We ran r2SCAN meta-GGA on purple plague (gold dialuminide) [Fm-3m, #225] (+2% (001) biaxial strain, out-of-plane dimension fixed) and found that its electronic density of states near the Fermi level (within about 0.2 eV) is 0.298 states/eV per atom, its average Fermi velocity is 11.10 10⁵ m/s, its intraband plasma frequency ωp (isotropic average) is 7.625 eV, its free-carrier plasma energy in the ab plane is 7.692 eV, its intraband plasma energy for polarisation parallel to the c axis is 7.488 eV and its ρ0λ averaged over transport directions is 10.42 10⁻¹⁶ Ω m².

We ran DFT (PBEsol) on antifluorite diberyllium carbide (+1.5% (001) biaxial strain) and found that its crystal density is 2.411 g/cc, its average nearest-neighbor distance ⟨dNN⟩ is 1.887 Å, its shortest center-to-vertex distance in the Be coordination polyhedron is 1.887 Å, its longest center-to-vertex distance in the Be coordination polyhedron is 1.887 Å and its out-of-plane strain ε⊥ for the (001) orientation is -0.087 %. As measured, unstrained Be2C (Fm-3m) has a density of 2.44 g/cm³ (X-ray).

We ran DFT-LDA on CsH4K3 [Pm-3m, #221] and found that its volume is 22.9 A^3/atom.

When rock salt NaCl [Fm-3m, #225] (-0.75% (001) biaxial strain) is calculated with DFT-LDA, the volume is 20.4 A^3/atom. When unstrained NaCl (Fm-3m) is measured, the volume is 22.19 Å³/atom (diffraction).

When InN2Sc [P3m1, #156] is calculated with DFT (PBE), the formation energy from the elements is -0.79 eV/atom.

When AlGaN2 [P3m1, #156] is calculated with PBEsol on HSE06 bands+SOC, the spherically averaged electron mobility μn (300 K) is 1048 cm² V⁻¹ s⁻¹, the ab-plane electron mobility μe at T = 300 K is 1127 cm² V⁻¹ s⁻¹, the 300 K electron mobility along the crystallographic c-axis is 889.5 cm² V⁻¹ s⁻¹, the orientation-averaged mobility of holes at 300 K is 40.48 cm² V⁻¹ s⁻¹, the mobility of holes parallel to the basal plane at T = 300 K is 50.39 cm² V⁻¹ s⁻¹ and the out-of-plane (c-axis) hole mobility at 300 K is 20.66 cm² V⁻¹ s⁻¹. Experimentally, Al0.5Ga0.5N (alloy, P63mc) has an electron mobility of 74 cm²/(V s) (film, 4.4e+18 carriers per cm³, n-type, Si-In co-doped) and an electron mobility of 33.6 cm²/(V s) (film, doped, 1.4e+18 carriers per cm³, 295 K, Hall mobility, van der Pauw Hall effect). Experimentally, Al0.5Ga0.5N (alloy, wurtzite, P63mc) has a hole mobility of 2.7 cm²/(V s) (film, 2.2e+17 carriers per cm³, p-type, Mg-doped, on AlN/sapphire template).

When D022 vanadium trialuminide (+4.5% uniaxial strain parallel to [110]) is calculated with r2SCAN meta-GGA (remark: doubtful), the electronic density of states near the Fermi level (within about 0.2 eV) is 0.170 states/eV per atom.

We ran DFT-LDA on BeCdTe3Zn [P3m1, #156] and found that its CBM effective mass is 0.11 m₀.

When RbTlO2 [R-3m] is calculated with PBE0@PBE, the calculated electronic band gap is 2.73 eV.

We ran DFT (PBEsol) on B1 magnesium monoxide (+0.8% uniaxial strain parallel to [001]) and found that its lowest zone-center optical phonon frequency (negative if imaginary) is 366.7 cm^-1.

When γ-CuTi-type AgZr is calculated with DFT-LDA, the volume is 18.9 A^3/atom. Experimentally, it has a volume of 19.85 Å³/atom (diffraction).

When CsCl-type RuSi [Pm-3m, #221] is calculated with PET-OMAD-S (machine-learned potential), the G_VRH is 113.6 GPa, the Hill Young's modulus EH is 295.8 GPa, the C11 is 455.3 GPa, the C12 is 146.8 GPa, the C44 is 92.35 GPa and the Poisson's ratio (Voigt–Reuss–Hill average) is 0.302.